Simulation summary

Compound; Symmetry; System; Functional; Remark; Result; experimental value
ordered Ba0.5Sr0.5TiO3; P4mm, no. 99; +1.5% biaxial strain in the (001) plane; AM05; doubtful; reciprocal of the direction-averaged inverse hole effective mass 1.753 m_0; -
HfSc2SiO7; Cm, no. 8; -; HSEsol; -; calculated VBM–CBM gap 6.4 eV; -
KY2CuS4; Cmcm; +1% biaxial strain in the (001) plane, other dimensions held; DFT-PBEsol; -; "mean nearest-neighbour distance 2.564 angstrom; shortest K nearest-neighbour distance 3.098 angstrom; longest K–neighbour distance in the first coordination sphere 3.223 angstrom"; -
CuAu-ordered Ga0.5Al0.5As; -; -1% biaxial strain in the (001) plane; DFT (LDA); -; average volume per atom 22 Å³ per atom; -
Ba2HfTiO6; Fm-3m; -; PBE0; doubtful: the cells may differ in a second way, such as a distortion that only some of them made, so their differences needn't come from the stated change; calculated VBM–CBM gap 4.7 eV; BaHf0.5Ti0.5O3 (alloy, amorphous): optical gap = 4.6 eV (film, spectroscopic ellipsometry)
ZnPb5S5Se; P2, no. 3; -; DFT-PBEsol; -; average volume per atom 26 Å³ per atom; -
NiZrSi2; Pmn21, no. 31; -1.6% biaxial strain in the (001) plane; DFT (r2SCAN); -; calculated VBM–CBM gap 0.0 eV; -
ZnPbSe2; R-3m, no. 166; -; PET-MAD-S 1.6 (machine-learned potential); without LO-TO splitting; ω_max(Γ) 171 cm^-1; -
AlSnCoRu; P4mm, no. 99; -2% biaxial strain in the (001) plane; CHGNet 0.3.0 (machine-learned potential); -; "strain-induced change in total energy 5.007 meV per atom; average in-plane stress (tensile positive) -2.845 GPa"; -
HfGeO4; Cmmm; +5.4% shear strain between [001] and [100]; BLYP; -; "strain-induced change in total energy 16.11 meV per atom; shear stress 8.197 GPa"; -
ordered W0.25Mo0.75O3; Pm, no. 6; -; rev-vdW-DF2; -; electron effective mass m* 0.89 m_0; -
Li5NCl2; R-3m, no. 166; at 12 GPa; DFT-PBEsol; -; "lattice constant a 3.400 angstrom; lattice parameter c 26.09 angstrom; theoretical density 2.281 g cm⁻³; mean nearest-neighbour distance 2.050 angstrom; shortest Li nearest-neighbour distance 1.818 angstrom; longest Li–neighbour distance in the first coordination sphere 2.376 angstrom"; -
VHfO4; P-4m2, no. 115; on the lattice of HfSnO4; RPBE; -; largest atomic spin magnetic moment 1.116 Bohr magnetons; -
ordered CuIn0.5Al0.5O2; C2/m, no. 12; -; SevenNet-0 (machine-learned potential); -; average volume per atom 12 Å³ per atom; -
VW2MoS8; P3m1; at 2 GPa; rSCAN; -; "electronic DOS in a window of about ±0.4 eV centered on the Fermi energy 0.089 states/eV per atom; spin polarisation near the Fermi level -39.80 %; largest atomic spin magnetic moment 0.912 Bohr magnetons"; -
InGaO3; I4/mcm; -; DFT-PBEsol; -; electron effective mass m* 0.14 m_0; -
ordered Sb2S1.5Se0.5Te; -; 2D form, +1.2% uniaxial strain in its plane, at right angles to a shortest lattice vector; DFT-PBEsol; -; "lattice constant a 4.004 angstrom; length of lattice vector b 7.023 angstrom; mean nearest-neighbour distance 2.767 angstrom; vertical distance between the top and bottom atoms 6.917 angstrom; shortest S nearest-neighbour distance 2.639 angstrom; longest S–neighbour distance in the first coordination sphere 2.982 angstrom"; -
2H-CuYO2; P63/mmc, no. 194; at 3 GPa; DFT-PBE; -; electron effective mass m* 0.73 m_0; -
BiCo2AgO4; P4/nmm, no. 129; -; DFT (r2SCAN); -; largest atomic spin magnetic moment 2.550 Bohr magnetons; -
InSe; R3m, no. 160; +1.5% biaxial strain in the (0001) plane; B3LYP; -; calculated VBM–CBM gap 0.9 eV; unstrained InSe (R3m): band gap = 1.26 eV (300 K, Photoluminescence)
YGaO3; C2/m; -; DFT-PBEsol; -; electron effective mass m* 0.39 m_0; -
ScTe; P63/mmc, no. 194; -1.5% uniaxial strain along [11-20]; DFT-PBEsol; -; average volume per atom 24 Å³ per atom; unstrained ScTe (P63/mmc): volume = 24.71 Å³/atom (293 K, diffraction)
WRuO5; Amm2, no. 38; -; CHGNet 0.3.0 (machine-learned potential); -; B0 170 GPa; -
ordered In0.625Al0.375N; P3m1, no. 156; +1.6% biaxial strain in the (0001) plane; PET-OMat-S (machine-learned potential); -; "strain-induced change in total energy 6.077 meV per atom; average in-plane stress (tensile positive) 4.187 GPa"; -